| formula | symmetry | functional | theoretical widest gap near the Fermi level [eV] | theoretical gap between filled and empty levels [eV] | experiment |
|---|---|---|---|---|---|
| monoclinic In5GaP3As3 | Pm | HSE | 0.805 | 0.805 | - |
| α-PbO2-type germanium dioxide | - | HSE | 3.982 | 3.982 | GeO2 (rutile, P42/mnm): band gap 4.68 eV (10 K, optical absorption) |